DFT-PBEsol gives CoSr2O3H in Immm a volume of 11.8 Å^3/atom.
DFT-PBEsol gives Ni3Cu7 in C2/m a volume of 11.1 Å^3/atom.
DFT (r2SCAN) predicts that Ni2W in Cmcm (-1% biaxial strain in the (001) plane) has a volume of 12.0 Å^3/atom.
PET-MAD-S 1.6 (machine-learned potential) predicts that ordered Mg0.5Cd0.5Se in P3m1 has a volume of 27.6 Å^3/atom.
optB88-vdW predicts that AgAuSc in P4/mmm has a volume of 18.6 Å^3/atom.
DFT (r2SCAN) gives Sc5IrGa2 in I4/mmm a volume of 19.1 Å^3/atom.
DFT (r2SCAN) predicts that Sr5Cd in P4/mmm has a volume of 48.4 Å^3/atom.
r2SCAN+SOC gives Al2ZnPt2 in P-3m1 (at 8 GPa) a volume of 15.2 Å^3/atom.
DFT (LDA) predicts that Al4InP2As3 in I-4m2 has a volume of 22.3 Å^3/atom.
PET-OMat-S (machine-learned potential) predicts that V2HfN in P4/nmm has a volume of 12.9 Å^3/atom.
SevenNet-0 (machine-learned potential) predicts that Mn9Cd3CN2 in P-3m1 has a volume of 13.0 Å^3/atom.
rVV10 predicts that C5H13N3O3 in P-1 (-2% biaxial strain in the (001) plane) has a volume of 8.6 Å^3/atom. In the lab, unstrained C5H13N3O3 (P-1) shows a volume of 9.02 Å³/atom (120 K, diffraction).